Calculated properties

[r2SCAN shifted to the HSE06 gap] BiAuOSe (P2_1): refractive index at 589 nm (at 24° from c) = 3.33, refractive index at 589 nm (at 19° from a) = 3.59, refractive index at 589 nm (along b) = 3.59
[r2SCAN shifted to the HSE06 gap] KSbP2S6 (P2_1): refractive index at 589 nm (along b) = 2.43, refractive index at 589 nm (at 31° from a) = 2.49, refractive index at 589 nm (at 33° from c) = 2.64
[r2SCAN shifted to the HSE06 gap] cesium lead fluoride Cs2PbF8 (C2/m): refractive index at 589 nm (along b) = 1.34, refractive index at 589 nm (perpendicular to the bc plane) = 1.35, refractive index at 589 nm (along c) = 1.38
[r2SCAN shifted to the HSE06 gap] yttrium titanium oxide Y2Ti2O7 (Cmc2_1): refractive index at 589 nm (along a) = 2.15, refractive index at 589 nm (along b) = 2.18, refractive index at 589 nm (along c) = 2.16; vs experiment: Y2Ti2O7 (Fd-3m): refractive index 2.34 (quoted bulk value)
[r2SCAN+rVV10 shifted to the HSE06 gap] Cs2LuP2S7 (C2): refractive index at 589 nm (at 24° from a) = 2.17, refractive index at 589 nm (along b) = 2.25, refractive index at 589 nm (at 45° from c) = 2.29
[r2SCAN+U shifted to the HSE06 gap] magnesium cobalt manganese oxide Mg30CoMnO32 (P4/mmm): refractive index at 589 nm (across c) = 1.71, refractive index at 589 nm (along c) = 1.72
[r2SCAN+U shifted to the HSE06 gap] nickel palladium plutonium oxide NiPdPuO6 (P-31c): refractive index at 589 nm (across c) = 4.25, refractive index at 589 nm (along c) = 2.78
[r2SCAN shifted to the HSE06 gap] potassium palladium fluoride KPdF4 (Cmcm): refractive index at 589 nm (along a) = 3.66, refractive index at 589 nm (along b) = 1.71, refractive index at 589 nm (along c) = 2.48
[r2SCAN shifted to the HSE06 gap] GdZnPO (R-3m): refractive index at 589 nm (across c) = 2.99, refractive index at 589 nm (along c) = 3.03
[r2SCAN shifted to the HSE06 gap with spin–orbit coupling] NaBi3O4At2 (Amm2): refractive index at 589 nm (along a) = 2.98, refractive index at 589 nm (along b) = 3.00, refractive index at 589 nm (along c) = 2.87
[r2SCAN+rVV10 shifted to the HSE06 gap] potassium actinium zirconium sulfide K3Ac3ZrS8 (R-3m): refractive index at 589 nm (across c) = 2.33, refractive index at 589 nm (along c) = 2.13
[r2SCAN+rVV10 shifted to the HSE06 gap] Ag2HgI4 (P-42m): refractive index at 589 nm (across c) = 2.57, refractive index at 589 nm (along c) = 2.56
[r2SCAN+rVV10 shifted to the HSE06 gap] Rb2RuBr4Cl2 (C2/m): refractive index at 589 nm (along b) = 2.17, refractive index at 589 nm (at 38° from a) = 2.22, refractive index at 589 nm (at 28° from c) = 2.39
[r2SCAN shifted to the HSE06 gap] K5NbO5 (C2/c): refractive index at 589 nm (at 45° from a) = 1.75, refractive index at 589 nm (along b) = 1.75, refractive index at 589 nm (at 27° from c) = 1.79
[r2SCAN shifted to the HSE06 gap] sodium lithium scandium sulfide NaLi2Sc3S6 (C2/m): refractive index at 589 nm (at 35° from c) = 2.42, refractive index at 589 nm (along b) = 2.63, refractive index at 589 nm (at 49° from a) = 2.63
[r2SCAN shifted to the HSE06 gap] Cm2Ta2O7Cl2 (C2/m): refractive index at 589 nm (nearly perpendicular to the ab plane) = 2.13, refractive index at 589 nm (at 3° from a) = 2.15, refractive index at 589 nm (along b) = 2.17